Calculated properties

compound  space group  experiment  method  superconducting temperature by anisotropic Eliashberg theory [K]
IrCuBe<sub>2</sub>  Fm-3m  -  anisotropic Eliashberg theory in PBEsol  0.0
rock-salt tin arsenide  -  superconducting temperature 3.65 K  anisotropic Eliashberg theory in PBEsol  0.7
La2C3  C2/m  La2C3 (Pu2C3 type, I-43d): superconducting temperature 13.2 K  anisotropic Eliashberg theory in PBEsol  5.4
NaSn<sub>2</sub>Bi<sub>2</sub>  R-3m  -  anisotropic Eliashberg theory in PBEsol  2.2
Pt<sub>5</sub>CdSb  P4/mmm  -  anisotropic Eliashberg theory in PBEsol  0.0
ZrCu2Hg  Fm-3m  -  anisotropic Eliashberg theory in PBEsol  0.0
AcTc<sub>4</sub>Si<sub>2</sub>  Cmmm  -  anisotropic Eliashberg theory in PBEsol  4.9
Ti<sub>4</sub>Mo<sub>3</sub>Zn  P4mm  -  anisotropic Eliashberg theory in PBEsol  8.5
SrAl<sub>3</sub>Si  P4/mmm  -  anisotropic Eliashberg theory in PBEsol  2.2
Mg<sub>3</sub>Pd<sub>2</sub>Bi  P4/mmm  -  anisotropic Eliashberg theory in PBEsol  0.7
CaScAl<sub>4</sub>  R-3m  -  anisotropic Eliashberg theory in PBEsol  0.0
SrPtN  P4<sub>2</sub>/mmc  -  anisotropic Eliashberg theory in PBEsol  0.0
NiRhH<sub>2</sub>  R-3m  -  anisotropic Eliashberg theory in PBEsol  0.3
La<sub>2</sub>C<sub>2</sub>S  C2/m  -  anisotropic Eliashberg theory in PBEsol  3.1
La7Lu  Fm-3m  -  anisotropic Eliashberg theory in PBEsol  8.0
SrIrGe3  I4mm  -  anisotropic Eliashberg theory in PBEsol  0.2
RaAuH2  P4/mbm  -  anisotropic Eliashberg theory in PBEsol  3.3
Ba<sub>2</sub>Pd  R-3m  -  anisotropic Eliashberg theory in PBEsol  0.0
BaPtSb  P63/mmc  BaPtSb (P-6m2): superconducting temperature 1.64 K (by heat capacity, on single crystals)  anisotropic Eliashberg theory in PBEsol  4.0
LiTaRu<sub>2</sub>  Fm-3m  -  anisotropic Eliashberg theory in PBEsol  1.6
V3Re4Si  R-3m  -  anisotropic Eliashberg theory in PBEsol  1.6
Ti<sub>3</sub>AlC<sub>2</sub> (titanium aluminum carbide 312)  P6<sub>3</sub>/mmc  -  anisotropic Eliashberg theory in PBEsol  0.0
Pd<sub>2</sub>HgPb<sub>2</sub>Bi  Fmm2  -  anisotropic Eliashberg theory in PBEsol  0.5
PtBi<sub>2</sub> (platinum dibismuthide)  P-3m1  PtBi2 (phase not stated): superconducting temperature 0.155 K  anisotropic Eliashberg theory in PBEsol  3.8
ThPd<sub>5</sub>  Cmmm  -  anisotropic Eliashberg theory in PBEsol  0.0
TaRuRh<sub>2</sub>  P4/mmm  -  anisotropic Eliashberg theory in PBEsol  0.6
Hf<sub>2</sub>Nb<sub>5</sub>Ag  P4/mmm  -  anisotropic Eliashberg theory in PBEsol  7.4
CaBeSi  P-6m2  -  anisotropic Eliashberg theory in PBEsol  1.0
HfPb2  P6222  -  anisotropic Eliashberg theory in PBEsol  0.4
TaWSe<sub>2</sub>S<sub>2</sub>  P-6m2  -  anisotropic Eliashberg theory in PBEsol  13.6
HfPtZn  Cmcm  -  anisotropic Eliashberg theory in PBEsol  1.9
LiAgBe<sub>4</sub>  F-43m  -  anisotropic Eliashberg theory in PBEsol  0.0